{"formula": "β-iron monoboride", "case": "(001) biaxial strain, ε = -1.2%", "experimental value": "unstrained FeB (Pnma): ordered moment 1.1 μB (for Fe, 4 K, magnetisation)", "xc": "DFT (PBE)", "density of states within about 0.2 eV of the Fermi energy [states/eV per atom]": 0.802, "spin polarization near E_F [%]": -73.43, "largest on-site spin moment [Bohr magnetons]": 1.210, "average of the two in-plane principal stresses (tension taken as positive) [GPa]": -6.163}
{"formula": "Zr2Hf3CN4", "sg": "R3m", "xc": "DFT (PBEsol)", "volume per atom [A^3/atom]": 11.7}
{"formula": "Na4CaCS", "sg": "P-6m2", "xc": "DFT (PBE)", "volume per atom [A^3/atom]": 22.4}
{"formula": "WC-type niobium mononitride", "sg": "P-6m2", "experimental value": "NbN (hexagonal): Young's modulus 480 GPa; NbN (phase not stated): shear modulus 156 GPa (isotropic average)", "xc": "DFT (r2SCAN)", "density of states within about 0.2 eV of the Fermi energy [states/eV per atom]": 0.084, "modulus of rigidity (Hill average) [GPa]": 226.7, "E_Hill [GPa]": 553.9, "C11 [GPa]": 600.8, "C12 [GPa]": 216.0, "C13 [GPa]": 137.9}
{"formula": "CrRuN2", "sg": "P3m1", "xc": "DFT (PBE)", "remark": "doubtful", "average Fermi velocity [10⁵ m/s]": 2.414}
{"formula": "Hf3InN4", "sg": "Pm-3m", "xc": "DFT (PBEsol)", "density [g/cm3]": 12.41, "average nearest-neighbour interatomic distance [angstrom]": 2.278, "a-axis lattice constant [angstrom]": 4.555, "⟨d⟩ from the Hf site to its 6 NNs [angstrom]": 2.278}
{"formula": "AlGa2YN4", "sg": "P2/m", "case": "constrained to the YSc2AlN4 lattice", "xc": "r²SCANh", "computed band gap E_g [eV]": 2.09}
{"formula": "nickel titanium", "sg": "R-3m", "case": "at p = 9 GPa", "xc": "WC", "remark": "doubtful: it includes the strain energy of another functional's geometry", "H − H(CsCl-type) [meV per atom]": 270.8}
{"formula": "HfSnS4", "sg": "P-3m1", "xc": "rev-vdW-DF2", "computed minimum direct energy gap [eV]": 1.575}
{"formula": "Ni2HfSb", "sg": "P63/mmc", "xc": "DFT (PBEsol)", "ΔH_f [eV/atom]": -0.58}
{"formula": "Hf3N2S3", "sg": "P-62m", "xc": "DFT (PBE)", "computed band gap E_g [eV]": 0.00}
{"formula": "palladium ditelluride", "case": "freestanding sheet, biaxial strain ε_∥ = -1%", "xc": "HSE06@PBE", "electron affinity (EA) [eV]": 3.72}
{"formula": "Ga3Sc2AlN6", "sg": "P3m1", "xc": "DFT (PBEsol)", "computed minimum direct energy gap [eV]": 1.790}
{"formula": "ZrMo2N3", "sg": "P-3m1", "case": "(0001) biaxial strain, ε = +2%", "xc": "DFT (PBE)", "out-of-plane strain ε_⊥ for the (0001) orientation [%]": -1.355}
{"formula": "AlTlPAs", "sg": "P3m1", "xc": "PET-OMAD-S (machine-learned potential)", "ΔH_f [eV/atom]": -0.11}
{"formula": "Sn2GeSiO8", "sg": "Cmmm", "case": "+1.5% [010] uniaxial strain, lateral dimensions fixed", "xc": "DFT (PBEsol)", "computed band gap E_g [eV]": 1.28}
{"formula": "ilmenite-type magnesium metastannate", "sg": "R-3", "xc": "rigid-ion Morse (force field)", "bulk modulus B_0 [GPa]": 150}
{"formula": "BiVS2Se2", "sg": "P3m1", "xc": "DFT (LDA)", "remark": "doubtful: it includes the strain energy of another functional's geometry", "ΔH_f [eV/atom]": -0.30}
{"formula": "ordered PbS0.2Te0.8", "sg": "I4/mmm", "case": "+2% biaxial strain in (001), no Poisson relaxation", "xc": "AM05", "remark": "doubtful", "harmonic average of the effective mass of holes over crystal directions [m₀]": 0.135}
{"formula": "AgHf2", "sg": "I4/mmm", "xc": "DFT (PBEsol)", "remark": "without LO-TO splitting", "highest phonon wavenumber at q = 0 (without LO–TO splitting) [1/cm]": 161}
{"formula": "SnTiSr2O6", "sg": "P4/mmm", "xc": "PBEsol+U", "remark": "doubtful", "harmonic average of the effective mass of holes over crystal directions [m₀]": 1.072}
{"formula": "GeSi", "sg": "Fm-3m", "xc": "GFN1-xTB (tight binding)", "modulus of rigidity (Hill average) [GPa]": 42.11, "E_Hill [GPa]": 111.9, "C11 [GPa]": 189.5, "C12 [GPa]": 68.41, "C44 [GPa]": 32.90, "Hill-averaged Poisson ratio": 0.329}
{"formula": "boron nitride", "sg": "Fmm2", "case": "(010) biaxial strain, ε = +0.75%", "experimental value": "unstrained BN (hexagonal, AA' stacking, P63/mmc): highest zone-centre phonon 1366 cm⁻¹ (Raman spectroscopy)", "xc": "GFN1-xTB (tight binding)", "remark": "without LO-TO splitting", "highest phonon wavenumber at q = 0 (without LO–TO splitting) [1/cm]": 1211}
{"formula": "WRuN2", "sg": "P3m1", "xc": "DFT (PBEsol)", "C33 [GPa]": 616.4, "C44 [GPa]": 58.17}